Simulation summary

RuTeS (#14); r²SCAN+rVV10; bulk elastic modulus 141 GPa
MgMo$_{3}$ (#129); r2SCAN; bulk elastic modulus 129 GPa
HgZn$_{15}$Ga$_{2}$Al$_{2}$S$_{16}$Cl$_{12}$ (#3); r²SCAN+rVV10; bulk elastic modulus 32 GPa
Ba2Y3Te6 (C2/m); r²SCAN+rVV10; bulk elastic modulus 38 GPa
Mg9Co3Ga4O9 (P4/mmm); r2SCAN; bulk elastic modulus 155 GPa
BaSc$_{8}$As$_{2}$Se$_{8}$ (#10); r2SCAN; bulk elastic modulus 64 GPa
ZnIr$_{2}$S$_{4}$ (#227); r2SCAN; bulk elastic modulus 122 GPa
Hf$_{4}$N (#164); r2SCAN; bulk elastic modulus 142 GPa
HfFe$_{6}$Ga$_{6}$ (#71); r2SCAN; bulk elastic modulus 137 GPa
SnS (#82); r²SCAN+rVV10; bulk elastic modulus 19 GPa; vs experiment: SnS (Pnma): bulk modulus 36.6 GPa (synchrotron powder XRD under pressure)
Pr2TeSe2 (Pnma); r2SCAN; bulk elastic modulus 62 GPa
Ni$_{2}$Ir$_{3}$Zn$_{3}$ (#123); r2SCAN; bulk elastic modulus 220 GPa
Er$_{2}$OsPd (#225); r2SCAN; bulk elastic modulus 128 GPa
brannerite-type MgV2O6 (C2/m); r2SCAN; bulk elastic modulus 59 GPa
Na$_{2}$Sn(OH)$_{6}$ (#148); r²SCAN+rVV10; bulk elastic modulus 37 GPa
BaSr$_{2}$PdBO$_{2}$N (#129); r²SCAN+rVV10; bulk elastic modulus 95 GPa
RbMg$_{6}$(BF$_{4}$)F$_{12}$ (#12); r2SCAN; bulk elastic modulus 45 GPa
LaIrSi (#198); r2SCAN; bulk elastic modulus 118 GPa
NbFe$_{2}$ (#227); r2SCAN; bulk elastic modulus 178 GPa
Ac$_{12}$Mg$_{8}$Ir$_{5}$ (#216); PBEsol; bulk elastic modulus 45 GPa
Fe$_{6}$GeTe$_{3}$ (#176); r2SCAN; bulk elastic modulus 58 GPa
CsCu$_{5}$AuP$_{2}$ (#129); r2SCAN; bulk elastic modulus 50 GPa
Lu2Al2C3 (R-3m); r2SCAN; bulk elastic modulus 153 GPa
Gd$_{3}$AuO$_{6}$ (#2); r2SCAN; bulk elastic modulus 146 GPa
Ag$_{15}$Al$_{7}$Cm[BO$_{3}$(OH)](BO$_{4}$)$_{7}$ (#1); r2SCAN; bulk elastic modulus 135 GPa
Ti2TaO2N (C2/m); r2SCAN; bulk elastic modulus 231 GPa
CoSc$_{2}$HfO$_{6}$ (#73); r²SCAN+U+rVV10; bulk elastic modulus 186 GPa
ZB InAs; r2SCAN; bulk elastic modulus 57 GPa; vs experiment: bulk modulus 57.9 GPa (zincblende)
NaNbSb (#129); r²SCAN+rVV10; bulk elastic modulus 53 GPa
GeSi$_{7}$C$_{8}$ (#216); r²SCAN+rVV10; bulk elastic modulus 225 GPa
tetradymite-type Bi$_{2}$TeSe$_{2}$; r²SCAN+D4; bulk elastic modulus 31 GPa
La$_{4}$C$_{9}$ (#161); r2SCAN; bulk elastic modulus 98 GPa